First-principles data

We ran DFT-PBEsol on the (11-20) surface of InBP2 in R3m (3.6 Å film) and found that its ionization potential is 5.4 eV. We ran r2SCAN+D3(BJ)-ATM on a thin (110)-oriented layer of Sc2YN3 (thickness ≈ 9 Å, indexed as {100} in the underlying cubic cell, In substituted for the outermost Y) and found that its ionization potential is 4.2 eV. We ran RPBE on the (10-10) face of hexagonal Ga3PAs2 in P6_3mc (film thickness 6.8 Å) and found that its ionization potential is 4.8 eV. When a sheet of 1T-SnSe2 in P-3m1 (3 layers) is calculated with HSE06@PBE, the ionization potential is 6.3 eV. When the (101) face of tetragonal BiSc2O4Br in P4/mmm (film thickness 10.8 Å) is calculated with DFT-PBE, the ionization potential is 5.5 eV. When the (11-20) surface of GaAlAs2 in P3m1 (8.0 Å film) is calculated with HSE06@PBE, the ionization potential is 5.7 eV. We ran DFT-PBE on the (110) face of cubic CdO in F-43m (film thickness 10.6 Å) and found that its ionization potential is 5.7 eV. We ran DFT-PBEsol on the (010) face of monoclinic GeSi2C2Sn in Cm (film thickness 3.4 Å) and found that its ionization potential is 5.0 eV. When the (010) surface of GaAlAsP in Cm (5.9 Å film) is calculated with r2SCAN+D4, the ionization potential is 5.6 eV. We ran TPSS on the (010) face of orthorhombic Al2Ga2InAs5 in Imm2 (film thickness 8.1 Å) and found that its ionization potential is 5.1 eV. We ran rev-vdW-DF2 on a 2D slab of tetragonal BiSrS2F in P4/nmm (layer count 2) and found that its ionization potential is 5.4 eV. When the (110) face of chalcopyrite ZnGeP2 in I-42d (film thickness 5.8 Å) is calculated with DFT-PBE, the ionization potential is 5.4 eV. When the (11-20) surface of rhombohedral BiAlO3 in R3c (8.0 Å film) is calculated with optB88-vdW, the ionization potential is 5.9 eV. We ran HSE06@PBE on the (0001) surface of α-Ga2O3 in R-3c (6.8 Å film) and found that its ionization potential is 8.4 eV. We ran DFT-PBEsol on the (11-20) face of wurtzite AlSb (film thickness 10.9 Å) and found that its ionization potential is 5.0 eV. Experiment gives AlSb (phase not stated) an ionisation energy of 5.22 eV (photothreshold). We ran r2SCAN+rVV10 on a sheet of orthorhombic GeS in Pnma (1 layer) and found that its ionization potential is 5.3 eV. When GeS (orthorhombic (GeS-type, Pnma)) is measured, the ionisation energy is 5.7 eV (photoemission).